1. tungsten molybdenum oxide WMoO₆, two-dimensional crystal: PBEsol (remark: doubtful) VBM depth below vacuum 8.57 eV
2. intermetallic YPtGa (P6̄2m, No. 189): PET-OMat-S (machine-learned potential) volume per atom 19.9 Å^3/atom
3. gallium scandium aluminum oxide Ga₂ScAlO₆ (R3, No. 146), ordered R3 structure with 12% unlike-atom pairs: PBEsol calculated energy band gap 3.86 eV
4. CuPt-ordered AsGa₂Sb (R3m, No. 160), ε_[0001] = -3%, uniaxial: r2SCAN volume per atom 25.3 Å^3/atom
5. intermetallic Fe₃PtNi₃ (R3m, No. 160): PBE D(E) averaged from about 0.2 eV below to about 0.2 eV above EF 0.967 states/eV per atom, near-EF spin polarization -64.79 %, maximum site-projected spin moment 2.766 μ_B
6. lithium magnesium manganese oxide Li₂MgMn₃O₈ (R3̄m, No. 166): LDA magnetization M 0.64 μB/atom [experiment: Li2MgMn3O8 (P4332): net moment 0.643 μB/atom (roughly, at 1.8 K, by magnetisation measurements, on a polycrystal)]
7. Ge₇Si₅ (P3m1, No. 156), ε_biax = -3% in the (101̄0) plane: PBEsol volume per atom 20.8 Å^3/atom
8. O₈PPb₃V (R3m, No. 160): vdW-DF-cx electron effective mass 1.03 m0
9. iron nickel oxide FeNiO₂ (C2/m, No. 12), ε_[010] = +1%, uniaxial: RPBE magnetization M 0.00 μB/atom
10. Mg₂S₃SeZn₂ (P3m1, No. 156): PBEsol electron effective mass 0.19 m0
11. BGaPSb (P3m1, No. 156), ε_biax = +1.6% in the (101̄0) plane: PET-MAD-S 1.6 (machine-learned potential) volume per atom 19.7 Å^3/atom
12. L12 Ga₃Sc (Pm3̄m, No. 221): LDA enthalpy of formation -0.57 eV atom⁻¹
13. Cd₃S₅SeZn₃ (P3m1, No. 156), ε_[112̄0] = +2%, uniaxial: PET-OMat-S (machine-learned potential) volume per atom 23.9 Å^3/atom
14. Sr2RhO2S2 (Imm2): PBE calculated energy band gap 0.00 eV
15. intermetallic LiIrGa₂ (Fm3̄m, No. 225): MACE-MPA-0 (machine-learned potential) (remark: without LO-TO splitting) highest-frequency Γ mode without LO–TO splitting 326 cm^-1
16. Bi2S3, sheet: HSEsol calculated energy band gap 2.11 eV
17. cubic O₃W: PBE volume per atom 14.0 Å^3/atom [experiment: O3W (P21/c): volume 13.24 Å³/atom (diffraction)]
18. lutetium niobium oxide LuNbO₄ (P4̄m2, No. 115): r2SCAN (remark: without LO-TO splitting) highest-frequency Γ mode without LO–TO splitting 658 cm^-1
19. cadmium mercury telluride Cd₆HgTe₇ (R3m, No. 160): PBE (remark: doubtful: the gap is so narrow that the bands may be inverted) hole eff. mass (directional harmonic avg.) 0.076 m0
20. scandium gallium nitride ScGaN₂ (P3m1, No. 156): PBE calculated direct band gap 2.212 eV
21. indium aluminum antimonide InAlSb₂ (R3m, No. 160), +1.5% (0001) biaxial strain, out-of-plane dimension fixed: MACE-MPA-0 (machine-learned potential) lowest optical-branch frequency at the BZ center (negative for an imaginary mode) 41.84 cm^-1
22. In3Al3Sb3PAs2 (Cm), at 0.5 GPa: PBE0 calculated direct band gap 1.399 eV
23. TaNbCo4 (P-6m2), spins ferromagnetic: PBE D(E) averaged from about 0.4 eV below to about 0.4 eV above EF 1.476 states/eV per atom, near-EF spin polarization -8.77 %, maximum site-projected spin moment 0.770 μ_B
24. hexagonal GePd₂, ε_biax = -1.5% in the (0001) plane: PBE volume per atom 15.5 Å^3/atom
25. w-AlN, lattice parameters set to GaN values: PBEsol calculated energy band gap 3.49 eV [experiment: unstrained AlN (2H, P63mc): band gap 6.2 eV (300 K)]
26. C2Ge5Si5 (P3m1): r2SCAN mass density 4.045 g/cm³, mean NN distance 2.181 Å, lattice parameter along the a axis 3.683 Å, c 18.44 Å, average nearest-neighbor distance at the 4-coordinate C site 2.052 Å
27. cesium tantalum niobium oxide Cs₂TaNbO₆ (Pmm2, No. 25), ε_biax = -2.4% in the (001) plane: r2SCAN (remark: doubtful) electron effective mass 0.56 m0
28. zirconium titanium oxide ZrTi₃O₈ (C222, No. 21), ε_biax = -1.2% in the (100) plane: rigid-ion Morse (force field) elastic strain energy 3.072 meV/atom, average of the two in-plane principal stresses (tension taken as positive) -3.385 GPa
29. delafossite CuInO₂: GW (G₀W₀@PBE) calculated direct band gap 1.635 eV
30. magnesium indium oxide MgIn₂O₄ (Fd3̄m, No. 227), lattice parameters set to CdIn₂O₄ values: HSE06@PBE calculated energy band gap 2.98 eV
31. intermetallic NbCo₃ (Pm3̄m, No. 221), lattice parameters set to NbZn₃ values: PBE magnetization M 0.46 μB/atom [experiment: unstrained NbCo3 (C15, Fd-3m): saturation moment per atom 0.128 μB]
32. indium chromium oxide In₆CrO₁₂ (R3̄, No. 148): PBEsol+U (remark: doubtful) electron effective mass 1.92 m0